Simulation summary

Within DFT-LDA, rubidium auride (RbAu) in No. 225 is found to have an atomic volume of 36.8 Å^3/atom. Experimentally, RbAu (Pm-3m) has a volume of 34.64 Å³/atom (diffraction). InAsO4 in Cmcm was studied in HSE, where its atomic volume equals 13.3 Å^3/atom. La2 Ru4 Sn3 Zn1 in No. 115 was studied in PET-OMat-S (machine-learned potential), where its atomic volume equals 21.7 Å^3/atom. Within HSEsol, Ac1 Li4 Na2 P4 Sc1 in No. 12 is found to have an atomic volume of 17.9 Å^3/atom. Within SevenNet-0 (machine-learned potential), Ba1 Bi2 La1 Ni2 in No. 164 is found to have an atomic volume of 27.6 Å^3/atom. Within r²SCAN, In1 La1 Si1 Zn2 in No. 107 is found to have an atomic volume of 20.8 Å^3/atom. Within optB88-vdW, Ru1 W3 in No. 71 is found to have an atomic volume of 15.7 Å^3/atom. As1 B2 P1 in No. 115 was studied in r²SCAN, where its atomic volume equals 12.6 Å^3/atom. Within HSE, Cd2 Mg1 Se4 Zn1 in No. 160 is found to have an atomic volume of 26.9 Å^3/atom. Mn3 Nb2 Sc1 in No. 123 (8 GPa) was studied in GGA-PBEsol, where its atomic volume equals 13.7 Å^3/atom. Within r²SCAN, Mo1 Rh1 in No. 187 is found to have an atomic volume of 14.5 Å^3/atom. Within MACE-MPA-0 (machine-learned potential), ordered GaAs₀.₇₅Sb₀.₂₅ in No. 160 is found to have an atomic volume of 25.1 Å^3/atom.